DFT results

With GGA-PBEsol, we obtain for CsKCl2 in Cmcm (on the lattice of CsAgCl2) a hole effective mass (harmonic mean over directions) of 1.743 m0. With rVV10, we obtain for GaAlB₂P₄ in Pmm2 a hole effective mass (harmonic mean over directions) of 0.731 m0. With GGA-PBEsol, we obtain for Cd2Zn3S3Se2 in R3m a hole effective mass (harmonic mean over directions) of 0.324 m0. With mBJ, we obtain for Ba₃HfSn₂O₉ in Pmmm (in the Ba₃HfTi₂O₉ lattice) a hole effective mass (harmonic mean over directions) of 1.855 m0. Calculations on TiSiO₄ in C2/m (uniaxial strain ∥ [010]: -1.5%) with r²SCAN yield a hole effective mass (harmonic mean over directions) of 2.004 m0, a strain energy per atom of 2.309 meV per atom and a stress along the uniaxial loading direction (positive for tension) of -4.591 GPa. Calculations on Al₂GeSiO₇ in Cm with GGA-PBE (remark: doubtful) yield a hole effective mass (harmonic mean over directions) of 1.957 m0. Calculations on InGa₂N₃ in P3m1 (under biaxial strain of +1% in the (0001) plane) with GLLB-SC yield a hole effective mass (harmonic mean over directions) of 0.551 m0. Calculations on rutile GeO2 in P42/mnm (-1.6% uniaxial strain along [100]) with GGA-PBE yield a hole effective mass (harmonic mean over directions) of 1.469 m0, a strain energy per atom of 1.387 meV per atom and a stress along the uniaxial loading direction (positive for tension) of -2.792 GPa. With GGA-PBE, we obtain for cubic CsSnBr3 in Pm-3m (at 0.5 GPa) a hole effective mass (harmonic mean over directions) of 0.056 m0. Calculations on SnPtS₄ in P3̄m1 with GLLB-SC yield a hole effective mass (harmonic mean over directions) of 1.448 m0. Calculations on B2 KI (under biaxial strain of +1.6% in the (110) plane) with rSCAN yield a hole effective mass (harmonic mean over directions) of 0.852 m0. Calculations on Si₅C₄Ge in I4̄ with GGA-PBEsol yield a hole effective mass (harmonic mean over directions) of 0.628 m0. With GGA-PBEsol, we obtain for ZrSnO₄ in Cmmm a hole effective mass (harmonic mean over directions) of 1.686 m0. With rSCAN, we obtain for Mg2GeSiN4 in Pc a hole effective mass (harmonic mean over directions) of 1.553 m0. With r²SCAN+D3(BJ), we obtain for InGa₃S₄ in P3m1 a hole effective mass (harmonic mean over directions) of 0.469 m0. With GLLB-SC, we obtain for InAlGa₂O₆ in R3 (uniaxial strain ∥ [11̄00]: +3%) (remark: doubtful) a hole effective mass (harmonic mean over directions) of 2.328 m0. Calculations on 2H-WSe₂ (under biaxial strain of +1.5% in the (0001) plane) with LDA yield a hole effective mass (harmonic mean over directions) of 0.751 m0. In the lab, WSe2 (2H (Bernal-stacked) bilayer, P63/mmc) shows a hole mass of 0.38 m_e (few layers, 2 layers, scanning SET compressibility). Calculations on Ag₂Al₂SeS₃ in C2 (under biaxial strain of -1.5% in the (001) plane) with GGA-PBEsol yield a hole effective mass (harmonic mean over directions) of 0.574 m0, a strain energy per atom of 2.479 meV per atom and a ⟨σ∥⟩ (tension positive) of -1.208 GPa. Calculations on Ge₃Si₇ in Imm2 (under biaxial strain of -1.6% in the (001) plane) with GFN1-xTB (tight binding) (remark: doubtful: the gap is so narrow that the bands may be inverted) yield a hole effective mass (harmonic mean over directions) of 0.221 m0. Calculations on AsI₃ in R3̄ (uniaxial strain ∥ [11̄00]: -0.8%) with r²SCAN+D3(BJ) (remark: doubtful) yield a hole effective mass (harmonic mean over directions) of 1.262 m0. Calculations on a sheet of HfS2 with GGA-PBEsol yield a hole effective mass (harmonic mean over directions) of 0.238 m0. With GGA-PBEsol, we obtain for Cd₂HgS₂Se in Imm2 (remark: doubtful: the gap is so narrow that the bands may be inverted) a hole effective mass (harmonic mean over directions) of 0.082 m0. With GGA-PBEsol, we obtain for Sr2ZrHfO6 in I4/m (remark: doubtful) a hole effective mass (harmonic mean over directions) of 2.468 m0. With GGA-PBE, we obtain for spinel ZnAl₂S₄ (+1.6% [110] uniaxial strain, lateral dimensions fixed) a hole effective mass (harmonic mean over directions) of 0.626 m0, a strain energy per atom of 2.054 meV per atom and a stress along the uniaxial loading direction (positive for tension) of 2.437 GPa. Calculations on Ba2Bi2O2Se3 in C2/m (+0.75% uniaxial strain along [010]) with GGA-PBE (remark: doubtful) yield a hole effective mass (harmonic mean over directions) of 0.427 m0. With GGA-PBEsol, we obtain for CO₂ in P6₂22 (at p = 6 GPa) (remark: doubtful) a hole effective mass (harmonic mean over directions) of 1.650 m0. With GGA-PBEsol, we obtain for CaPbZr₂O₆ in P4mm (remark: doubtful) a hole effective mass (harmonic mean over directions) of 1.017 m0. Calculations on MgPbO₂ in Amm2 with rev-vdW-DF2 yield a hole effective mass (harmonic mean over directions) of 0.754 m0. With GGA-PBEsol, we obtain for Na₃Li₂F₅ in R3̄m (uniaxial strain ∥ [0001]: +4.5%) (remark: doubtful) a hole effective mass (harmonic mean over directions) of 2.658 m0. Calculations on a free-standing 2D crystal of SnGe₃Se₄ (-1.6% in-plane biaxial strain) with GGA-PBE yield a hole effective mass (harmonic mean over directions) of 0.158 m0, a strain energy per atom of 4.037 meV per atom and an average in-plane stress (tensile positive) of -0.912 N/m. Calculations on Zn₂ZrTiO₆ in C2/m (under biaxial strain of +2% in the (001) plane, other dimensions fixed) with GGA-PBEsol yield a hole effective mass (harmonic mean over directions) of 1.955 m0. With LDA, we obtain for NaLiAs2Se4 in Cm (+2% uniaxial strain along [010], other dimensions held) a hole effective mass (harmonic mean over directions) of 0.735 m0.